Ag16Hg8Ge7IrS32 (P1); r2SCAN meta-GGA; mean atomic volume 23.1 Å³/atom
scheelite-type PWO; r²SCAN+rVV10; mean atomic volume 14.8 Å³/atom [measured: volume 14.91 Å³/atom (1 K, diffraction)]
As$_{7}$In$_{32}$P$_{24}$Tc (P1), (10$\bar{1}$) slab; r²SCAN+rVV10; specific surface energy 0.77 J/m2
cadmium tin niobium oxide CdSn$_{3}$Nb$_{2}$O$_{9}$ (Cm); r2SCAN meta-GGA; ΔE$_{f}$ -2.04 eV/atom